formula & symmetry & system & measured & functional & remark & result \\
\hline
beta-brass (CuZn) & Pm-3m, no. 221 & - & - & DFT (LDA) & - & near-Fermi-level density of states (DOS, window half-width ≈ 0.2 eV) 0.253 states/eV per atom; mean Fermi speed 12.79 10⁵ m/s \\
C$_{3}$Ge$_{2}$Si$_{4}$Sn & R3m, no. 160 & - & - & GFN1-xTB (tight binding) & - & near-Fermi-level density of states (DOS, window half-width ≈ 0.2 eV) 0.162 states/eV per atom \\
BCoFe & Ima2, no. 46 & - & - & DFT-PBEsol & - & near-Fermi-level density of states (DOS, window half-width ≈ 0.2 eV) 0.725 states/eV per atom; spin polarization near the Fermi level -23.94 %; largest atomic spin magnetic moment 1.899 Bohr magnetons \\
In$_{2}$NP & P-3m1, no. 164 & - & - & vdW-DF-cx & - & near-Fermi-level density of states (DOS, window half-width ≈ 0.2 eV) 0.388 states/eV per atom; mean Fermi speed 6.908 10⁵ m/s \\
Hg2O & Pn-3m & at 2 GPa & - & DFT (LDA) & doubtful & near-Fermi-level density of states (DOS, window half-width ≈ 0.2 eV) 0.246 states/eV per atom \\
CaCu5-type Co$_{5}$La & - & +1.5% biaxial strain in the (0001) plane, other dimensions held & unstrained Co5La (P6/mmm): ordered moment = 1.76 μB (for Co, 293 K, time-of-flight neutron powder diffraction) & DFT-PBE & - & near-Fermi-level density of states (DOS, window half-width ≈ 0.2 eV) 1.734 states/eV per atom; spin polarization near the Fermi level -81.36 %; largest atomic spin magnetic moment 1.534 Bohr magnetons; strain energy per atom 5.144 meV/atom; mean biaxial stress (tension positive) 3.681 GPa \\
CrNiSb & F-43m, no. 216 & - & - & DFT-PBEsol & - & near-Fermi-level density of states (DOS, window half-width ≈ 0.2 eV) 0.645 states/eV per atom; mean Fermi speed 3.384 10⁵ m/s; spin polarization near the Fermi level 93.49 %; largest atomic spin magnetic moment 2.733 Bohr magnetons \\
Pt$_{3}$Se$_{5}$Te & P3m1, no. 156 & - & - & r2SCAN+D3(BJ) & - & near-Fermi-level density of states (DOS, window half-width ≈ 0.2 eV) 0.281 states/eV per atom \\
Sb$_{2}$Se$_{3}$V$_{3}$ & P-62m, no. 189 & - & - & DFT-PBE & - & near-Fermi-level density of states (DOS, window half-width ≈ 0.2 eV) 0.721 states/eV per atom; spin polarization near the Fermi level 55.65 %; largest atomic spin magnetic moment 1.265 Bohr magnetons \\
ordered Ge$_{0.25}$Si$_{0.75}$C & Pmm2, no. 25 & -3% biaxial strain in the (001) plane, other dimensions held & - & DFT (LDA) & - & near-Fermi-level density of states (DOS, window half-width ≈ 0.2 eV) 0.194 states/eV per atom; strain energy per atom 26.96 meV/atom; mean biaxial stress (tension positive) -13.91 GPa \\
B2 AuZn & Pm-3m & - & - & AM05 & - & near-Fermi-level density of states (DOS, window half-width ≈ 0.2 eV) 0.237 states/eV per atom; mean Fermi speed 14.56 10⁵ m/s; relative energy vs. the P63/mmc polymorph -123.5 meV/atom \\
ZnPb & P-6m2 & - & - & LDA+SOC & - & near-Fermi-level density of states (DOS, window half-width ≈ 0.2 eV) 0.404 states/eV per atom \\
Ni$_{2}$Ge (dinickel germanide) & P6$_{3}$/mmc, no. 194 & - & - & DFT (LDA) & doubtful: the average over energy may be far from the value at the Fermi level itself, and can even change the other way & near-Fermi-level density of states (DOS, window half-width ≈ 0.2 eV) 0.577 states/eV per atom \\
ZrBrCl & P4/nmm & - & - & DFT-PBEsol & - & near-Fermi-level density of states (DOS, window half-width ≈ 0.2 eV) 1.545 states/eV per atom \\
ZrTi2N3 & P-3m1 & +3% biaxial strain in the (10-10) plane & - & DFT-PBEsol & - & near-Fermi-level density of states (DOS, window half-width ≈ 0.2 eV) 0.393 states/eV per atom; strain energy per atom 29.82 meV/atom; mean biaxial stress (tension positive) 15.15 GPa \\
ordered KIn$_{0.5}$Ga$_{0.5}$Cl$_{3}$ & Fm-3m, no. 225 & on the lattice of K2AuGaCl6 & - & PBE+D4 & doubtful & near-Fermi-level density of states (DOS, window half-width ≈ 0.2 eV) 0.046 states/eV per atom \\
hexagonal dicobalt germanide & - & - & - & DFT-PBE & - & near-Fermi-level density of states (DOS, window half-width ≈ 0.2 eV) 1.118 states/eV per atom \\
Al$_{2}$Cu & P-3m1, no. 164 & - & - & WC & - & near-Fermi-level density of states (DOS, window half-width ≈ 0.2 eV) 0.227 states/eV per atom; mean Fermi speed 10.55 10⁵ m/s \\
PtCu2 & P-3m1 & +0.5% biaxial strain in the (0001) plane & - & SCAN & - & near-Fermi-level density of states (DOS, window half-width ≈ 0.2 eV) 0.354 states/eV per atom; mean Fermi speed 8.456 10⁵ m/s \\
BrPV & - & free-standing 2D crystal, +2% biaxial strain in its plane & - & DFT-PBE & - & near-Fermi-level density of states (DOS, window half-width ≈ 0.2 eV) 0.884 states/eV per atom; largest atomic spin magnetic moment 0.144 Bohr magnetons \\
PdSi (palladium monosilicide) & P2$_{1}$3, no. 198 & - & - & PW91 & - & near-Fermi-level density of states (DOS, window half-width ≈ 0.2 eV) 0.311 states/eV per atom \\
Al$_{5}$Ti$_{3}$ & Pmmm, no. 47 & +3% biaxial strain in the (001) plane & - & DFT-r2SCAN & - & near-Fermi-level density of states (DOS, window half-width ≈ 0.2 eV) 0.546 states/eV per atom; strain energy per atom 18.25 meV/atom; mean biaxial stress (tension positive) 5.968 GPa \\
BaNiSTe & Pmm2 & - & - & DFT-PBEsol & doubtful: the average over energy may be far from the value at the Fermi level itself, and can even change the other way & near-Fermi-level density of states (DOS, window half-width ≈ 0.2 eV) 0.592 states/eV per atom \\
Mn$_{2}$Sb$_{2}$Te$_{5}$ & P-3m1, no. 164 & spins ferromagnetic & - & rev-vdW-DF2 & - & near-Fermi-level density of states (DOS, window half-width ≈ 0.2 eV) 0.278 states/eV per atom; spin polarization near the Fermi level 12.85 %; largest atomic spin magnetic moment 4.128 Bohr magnetons \\
Ni$_{3}$Sb & Pm-3m, no. 221 & - & - & DFT-PBE & - & near-Fermi-level density of states (DOS, window half-width ≈ 0.2 eV) 0.925 states/eV per atom; mean Fermi speed 2.539 10⁵ m/s \\
AgAl & P-6m2 & +1% biaxial strain in the (0001) plane & - & DFT-PBEsol & - & near-Fermi-level density of states (DOS, window half-width ≈ 0.2 eV) 0.251 states/eV per atom; mean Fermi speed 9.739 10⁵ m/s; strain energy per atom 1.548 meV/atom; mean biaxial stress (tension positive) 1.333 GPa \\
LaRu$_{3}$Si$_{2}$ & P6/mmm, no. 191 & +2% biaxial strain in the (10-10) plane, other dimensions held & - & DFT-r2SCAN & - & near-Fermi-level density of states (DOS, window half-width ≈ 0.2 eV) 0.917 states/eV per atom \\
Cu$_{5}$Pt & C2/m, no. 12 & +1% uniaxial strain along [001] & - & DFT-PBEsol & - & near-Fermi-level density of states (DOS, window half-width ≈ 0.2 eV) 0.318 states/eV per atom; strain energy per atom 0.456 meV/atom; axial stress under uniaxial loading (tensile positive) 1.331 GPa \\
CuO (copper monoxide) & P4$_{2}$/mmc, no. 131 & - & - & DFT-PBEsol & - & near-Fermi-level density of states (DOS, window half-width ≈ 0.2 eV) 0.559 states/eV per atom; mean Fermi speed 2.967 10⁵ m/s \\
CrIP & P-6m2, no. 187 & - & - & DFT-PBE & - & near-Fermi-level density of states (DOS, window half-width ≈ 0.2 eV) 0.647 states/eV per atom; spin polarization near the Fermi level 56.71 %; largest atomic spin magnetic moment 3.374 Bohr magnetons \\
CuTi & P-6m2, no. 187 & - & - & DFT-PBEsol & - & near-Fermi-level density of states (DOS, window half-width ≈ 0.2 eV) 1.091 states/eV per atom; mean Fermi speed 2.906 10⁵ m/s \\
Li2InSn & Fm-3m & at 2 GPa & - & DFT (LDA) & doubtful & near-Fermi-level density of states (DOS, window half-width ≈ 0.2 eV) 0.275 states/eV per atom; mean Fermi speed 11.47 10⁵ m/s \\